{"compound": "tetragonal HfO2", "system": "+2% biaxial strain in the (001) plane", "method": "vdW-DF-cx", "remark": "without LO-TO splitting", "maximum zone-center phonon frequency (no LO-TO splitting) [cm-1]": 645, "experiment": "unstrained HfO2 (P21/c): highest zone-centre phonon 773 cm⁻¹ (Raman scattering)"}
{"compound": "Al3P2As", "space_group": "P3m1", "system": "+2.4% biaxial strain in the (0001) plane, other dimensions held", "method": "PBE0@PBE", "calculated minimum direct band gap [eV]": 3.519}
{"compound": "CdHgZnTe3", "space_group": "Cm", "system": "Cm order with 57% unlike pairs", "method": "PBE", "formation energy from the elements [eV/atom]": -0.37}
{"compound": "AgAu4Sb", "space_group": "P-6m2", "method": "PBE", "average DOS within approximately ±0.2 eV of the Fermi level [states/eV per atom]": 0.318}
{"compound": "Ge2Si9C", "space_group": "P3m1", "system": "-0.8% biaxial strain in the (0001) plane", "method": "GFN1-xTB (tight binding)", "volume [Å3/atom]": 20.5}
{"compound": "Mn6SnGeC2", "space_group": "P4/mmm", "system": "+3% uniaxial strain along [001]", "method": "SevenNet-0 (machine-learned potential)", "volume [Å3/atom]": 11.5}
{"compound": "VSnS4", "space_group": "P3m1", "system": "-2.25% biaxial strain in the (0001) plane", "method": "PBEsol", "total magnetic moment per atom [Bohr magnetons per atom]": 0.17}
{"compound": "In3GaSe2S2", "space_group": "P3m1", "system": "-1.5% biaxial strain in the (0001) plane", "method": "HSE06@PBE", "calculated electronic band gap [eV]": 1.61}
{"compound": "TiSn3S4Se4", "space_group": "Cm", "system": "-1.5% uniaxial strain along [100]", "method": "r2SCAN", "strain energy per atom [meV/atom]": 1.248, "axial stress under uniaxial loading (tensile positive) [GPa]": -1.012}
{"compound": "SnSiO4", "space_group": "Cmmm", "system": "+0.75% biaxial strain in the (001) plane", "method": "PBEsol+D3(BJ)", "volume [Å3/atom]": 10.1}
{"compound": "BaCu2As2", "space_group": "I4/mmm", "method": "r2SCAN", "D(EF) [states/eV per atom]": 0.480}
{"compound": "SnGa4Se7", "space_group": "Pc", "method": "PET-OMAD-S (machine-learned potential)", "volume [Å3/atom]": 26.2, "experiment": "volume 26.25 Å³/atom (293 K, diffraction)"}
{"compound": "LuTe2", "space_group": "P4/nmm", "method": "PBEsol", "formation energy from the elements [eV/atom]": -1.04}
{"compound": "HfZrCu2Si4", "space_group": "P4mm", "system": "+1% biaxial strain in the (001) plane", "method": "PBE", "average DOS within approximately ±0.2 eV of the Fermi level [states/eV per atom]": 0.405, "strain energy per atom [meV/atom]": 2.244, "⟨σ∥⟩ (tension positive) [GPa]": 2.344}
{"compound": "C15 MgCu2", "system": "-0.75% biaxial strain in the (111) plane", "method": "PBE", "calculated electronic band gap [eV]": 0.00, "experiment": "unstrained MgCu2 (Fd-3m): band gap 0 eV (metallic, no gap)"}
{"compound": "Ge2SeTe", "space_group": "R-3m", "method": "PBEsol", "remark": "doubtful: the gap is so narrow that the bands may be crossed or inverted", "calculated electronic band gap [eV]": 0.11}